When LuWO4 (space group P2/c) is calculated with HSE06, on the structure from r2SCAN+U, the electronic part of the relative permittivity (εel) is 4.60.
We ran r2SCANh on rhombohedral perovskite GaLaO3 and found that its electronic part of the relative permittivity (εel) is 4.38, its frequency of the softest optical mode at the Brillouin-zone center is 44 cm^-1 and its top of the phonon spectrum at Γ with the LO–TO correction applied is 734 cm^-1.
We ran r2SCANh on AsMgPSn (space group I2_12_12_1, #24) and found that its electronic part of the relative permittivity (εel) is 8.35, its frequency of the softest optical mode at the Brillouin-zone center is 81 cm^-1 and its top of the phonon spectrum at Γ with the LO–TO correction applied is 374 cm^-1.
We ran HSE06 hybrid DFT on Mo2O6Sc (space group P2_1/c, #14) and found that its electronic part of the relative permittivity (εel) is 7.69, its frequency of the softest optical mode at the Brillouin-zone center is 133 cm^-1 and its top of the phonon spectrum at Γ with the LO–TO correction applied is 822 cm^-1.
When Gd2Mo3O12 (space group C2/c, #15) is calculated with HSE06, on the structure from r2SCAN+U, the electronic part of the relative permittivity (εel) is 3.89.
When Se4TaTl3 (space group I-43m, #217) is calculated with HSEsol, the electronic part of the relative permittivity (εel) is 7.32, the frequency of the softest optical mode at the Brillouin-zone center is 29 cm^-1 and the top of the phonon spectrum at Γ with the LO–TO correction applied is 291 cm^-1.
We ran r2SCAN meta-GGA on GeO3Sr (space group P-1, #2) and found that its electronic part of the relative permittivity (εel) is 3.00, its min. optical phonon freq. is 57 cm^-1, its top of the phonon spectrum at Γ with the LO–TO correction applied is 839 cm^-1 and its dielectric factor 1/ε∞ − 1/ε0 in the Fröhlich coupling is 0.220.
When LiNbO3-type FeScO3 (space group R3c) is calculated with HSE06, on the structure from r2SCAN+U, the electronic part of the relative permittivity (εel) is 4.93.
When Ba3Ge2P4 (space group P21/c) is calculated with r2SCAN meta-GGA, the electronic part of the relative permittivity (εel) is 9.29.
We ran r2SCAN meta-GGA on α-O7V2Zn2 and found that its electronic part of the relative permittivity (εel) is 4.15, its frequency of the softest optical mode at the Brillouin-zone center is 73 cm^-1 and its top of the phonon spectrum at Γ with the LO–TO correction applied is 997 cm^-1.
We ran r2SCAN meta-GGA on gamma-Ge3N4 (space group Fd-3m) and found that its electronic part of the relative permittivity (εel) is 6.31, its frequency of the softest optical mode at the Brillouin-zone center is 155 cm^-1, its top of the phonon spectrum at Γ with the LO–TO correction applied is 853 cm^-1 and its mean infrared-active phonon frequency is 497 cm^-1.
We ran r2SCAN meta-GGA on BaCu2S4Sn (space group P3_121, #152) and found that its electronic part of the relative permittivity (εel) is 7.83. As measured, BaCu2S4Sn (trigonal P31) has an electronic permittivity of 4.8 (film, spectroscopic ellipsometry).
When Al6MgO10 (space group Cm, #8) is calculated with r2SCAN0, the electronic part of the relative permittivity (εel) is 2.82, the frequency of the softest optical mode at the Brillouin-zone center is 71 cm^-1 and the top of the phonon spectrum at Γ with the LO–TO correction applied is 954 cm^-1.
When ordered AlSb0.125As0.875 (space group F-43m, #216) is calculated with r2SCANh, the electronic part of the relative permittivity (εel) is 8.14, the frequency of the softest optical mode at the Brillouin-zone center is 70 cm^-1 and the top of the phonon spectrum at Γ with the LO–TO correction applied is 398 cm^-1.
When CaF6Mg2 (space group C2/m, #12) is calculated with r2SCAN meta-GGA, the electronic part of the relative permittivity (εel) is 1.93, the frequency of the softest optical mode at the Brillouin-zone center is 114 cm^-1 and the top of the phonon spectrum at Γ with the LO–TO correction applied is 623 cm^-1.
We ran HSEsol on wurtzite BeO (space group P63mc) and found that its electronic part of the relative permittivity (εel) is 2.95, its frequency of the softest optical mode at the Brillouin-zone center is 338 cm^-1 and its top of the phonon spectrum at Γ with the LO–TO correction applied is 1131 cm^-1. Measurements on BeO (P63mc) find an electronic permittivity of 2.95 (wurtzite).